## AgCo2Ni (space group P4mm)
LDA results
density of states within about 0.2 eV of the Fermi level: 1.083 states/eV per atom
mean Fermi velocity: 2.750 10⁵ m/s
spin polarisation near the Fermi level: -65.84 %
largest spin moment on one atom: 1.656 μB

## HfS2Se2Sn (space group P2/m)
PBE+D3(BJ) results
remark: without LO-TO splitting
top optical phonon: 307 cm-1

## InAuAl2P4 (space group Pmm2), -2.4% uniaxial strain along [010], other dimensions held
GFN1-xTB (tight binding) results
energy relative to the unstrained cell: 4.063 meV/atom
uniaxial stress, positive in tension: -2.503 GPa

## CuInSe2 (space group Pmn21), (010)-plane biaxial strain: +2%
PBE results
energy relative to the unstrained cell: 5.416 meV/atom
mean in-plane stress, positive in tension: 1.730 GPa

## Ge9Si7 (space group Pm)
AM05 results
calculated smallest direct gap: 0.259 eV

## BaO6PbZr2 (space group P4/mmm)
PET-OMat-S (machine-learned potential) results
volume: 15 Å³/atom

## AlRu2Ta (space group P4/mmm)
vdW-DF-C09 results
volume: 15 Å³/atom

## Fe2MnNi9 (space group P4/mmm), (110)-plane biaxial strain: +3%
revPBE results
density of states within about 0.4 eV of the Fermi level: 0.803 states/eV per atom
spin polarisation near the Fermi level: -40.16 %
largest spin moment on one atom: 3.279 μB

## Ge2STe (space group Cm), -2.4% uniaxial strain along [100]
PBE results
remark: doubtful
lattice constant a: 7.350 Å

## LiO3Ta (space group R-3c)
PBE0@PBE results
calculated smallest direct gap: 5.856 eV
observed: LiO3Ta (R3c): smallest direct gap 4.9 eV (298 K)

## CCrTaV (space group P-3m1)
LDA results
volume: 12 Å³/atom

## Ga4Te2SeS, sheet
PBE results
remark: doubtful
ionization energy: 5.1 eV

## wurtzite CdTe (space group P63mc)
PBE results
lowest optical phonon at the zone centre (negative if imaginary): 27.36 cm⁻¹

## O4PbSi (space group Cmmm)
PBEsol results
calculated band gap: 0.0 eV

## AlN4Sc3 (space group P-43m)
PBEsol results
volume: 13 Å³/atom

## GaIn2P3 (space group Cc)
PBE results
hole mass (harmonic mean over directions): 0.171 m_e
shear modulus (Hill average): 34.93 GPa
Young's modulus (Hill average): 88.31 GPa
Poisson's ratio (Hill average): 0.264
Vickers hardness (empirical estimate): 5.275 GPa

## Ba2O6TiZr (space group P4mm), (001)-plane biaxial strain: +1%
PBE results
volume: 15 Å³/atom

## CoNi6Pt (space group P4/mmm)
PBEsol results
net moment: 0.7 μB/atom

## As2GaIn (space group Pmmn)
PBEsol results
volume: 24 Å³/atom

## CuAu-ordered AgInSe2, ε_biax = +3% in the (110) plane, all other strains zero
LDA results
remark: without LO-TO splitting
top optical phonon: 194 cm-1
observed: unstrained AgInSe2 (I-42d): highest zone-centre phonon 219 cm⁻¹ (single crystal, polarised far-infrared reflectivity at room temperature)

## CoIn (space group Pm-3m)
LDA results
net moment: 0.1 μB/atom

## monoclinic HfO2 (space group P21/c)
PBEsol results
remark: doubtful: it includes the strain energy of another functional's geometry
energy of formation: -3.7 eV/atom
observed: formation enthalpy -1144.7 kJ/mol (monoclinic, 298 K)

## cubic ILi, at 1 GPa
r2SCAN results
remark: doubtful
calculated band gap: 5.1 eV
observed: ILi (NaCl structure, Fm-3m) at ambient pressure: band gap 6.1 eV

## α-quartz-type CO2
SevenNet-0+D3(BJ) (machine-learned potential) results
volume: 7 Å³/atom
observed: CO2 (Pa-3): volume 14.82 Å³/atom (150 K, diffraction)

## Hg4Se3Te (space group P3m1)
PBEsol results
energy of formation: -0.2 eV/atom

## MoPtTe4 (space group P-6m2), (0001)-plane biaxial strain: -1%
rev-vdW-DF2 results
volume: 25 Å³/atom

## FeLa2MnO6 (space group R-3)
PBE results
remark: not the ground state
net moment: 0.1 μB/atom

## F7GeTl3 (space group P4/mbm), (001)-plane biaxial strain: +1.6%
PBEsol results
energy relative to the unstrained cell: 0.537 meV/atom
mean in-plane stress, positive in tension: 0.539 GPa

## Ge3N4 (space group P31c)
PET-OMAD-S (machine-learned potential) results
volume: 12 Å³/atom

## AlAs2Ga (space group P3m1), (0001)-plane biaxial strain: -2%
mBJ results
calculated smallest direct gap: 1.766 eV

## BiCl6K2Rb (space group Fm-3m), at 4.5 GPa
HSE06 results
calculated smallest direct gap: 4.844 eV

## R8 Si (space group R-3), (0001)-plane biaxial strain: +1%
PET-MAD-S 1.6 (machine-learned potential) results
volume: 18 Å³/atom
observed: unstrained Si (Fd-3m): volume 20.02 Å³/atom (300 K, diffraction)